We ran PET-OMAD-S (machine-learned potential) on SrCuP (P-6m2, No. 187) and found that its elastic tensor component C44 is 34.93 GPa, its Poisson's ratio (Hill) is 0.211, its longitudinal wave velocity of the polycrystalline aggregate is 5.157 km s⁻¹, its shear sound speed (polycrystalline) is 3.120 km s⁻¹ and its θ_D from elastic constants is 377.0 K. When SrGa2S4 (I422, No. 97) is calculated with DD-RSH-CAM, the calculated energy gap is 4.72 eV. As measured, SrGa2S4 (orthorhombic, Fddd) has a band gap of 4.4 eV. We ran MS-PBEl on CuSnSb (Pmn21) (remark: doubtful: it includes the strain energy of another functional's geometry) and found that its E_form is 0.02 eV/atom. We ran HSE06 on HfMoSn2S8 (C2/m, No. 12) (at p = 0.5 GPa) and found that its density of states N(E) averaged over approximately E_F ± 0.4 eV is 0.219 states/eV per atom. When Pb2MgSnSe4 (P2/m, No. 10) (uniaxial strain ε = +1.5% along [010]) is calculated with r2SCAN+rVV10+SOC, the atomic volume is 26.3 A^3/atom. We ran PBEsol on GaAlP2 (R3m, No. 160) (+1.5% isotropic strain within the (0001) plane) (remark: without LO-TO splitting) and found that its highest Γ-point phonon frequency is 426 cm⁻¹. We ran r²SCAN on MgZn3S2Se2 (R3m) (remark: without LO-TO splitting) and found that its highest Γ-point phonon frequency is 356 cm⁻¹. We ran HSE06 on Al4AsS3 (I4/mmm, No. 139) (uniaxial strain ε = +1.2% along [001]) (remark: without LO-TO splitting) and found that its highest Γ-point phonon frequency is 294 cm⁻¹. When IrO2 (P42/mnm, No. 136) (uniaxial strain ε = -1% along [100]) is calculated with r²SCAN, the atomic volume is 10.6 A^3/atom. In experiments on unstrained IrO2 (P42/mnm), the volume is 10.68 Å³/atom (diffraction). When LaNiBi (P63/mmc) is calculated with optB88-vdW, the atomic volume is 24.9 A^3/atom. We ran MACE-MPA-0 (machine-learned potential) on LuZrZn6 (P-6m2) and found that its softest optical mode frequency at q = 0 (negative if unstable) is 41.74 cm⁻¹. When NaN3 (I4/mcm) is calculated with r2SCAN+D3(BJ), the m_h* (harmonic average over directions) is 1.462 m₀. When Ti4C2SbTe (P-6m2, No. 187) (constrained to the Hf4C2SbTe lattice) is calculated with r²SCAN, the mean NN distance is 2.458 Å and the mean bond length between the Ti site and its 3 nearest neighbours is 2.263 Å. We ran PBE0 on CaZn2As2 (P-3m1, No. 164) (biaxially strained by -3% in the (0001) plane, cell otherwise fixed) and found that its calculated smallest direct gap is 2.324 eV. We ran PBEsol on LuCr2Si2 (I4/mmm) and found that its atomic volume is 15.1 A^3/atom. We ran MACE-MPA-0 (machine-learned potential) on K2AgOBr (P4/mmm) (on the lattice of K2NaOBr) (remark: without LO-TO splitting) and found that its highest Γ-point phonon frequency is 252 cm⁻¹.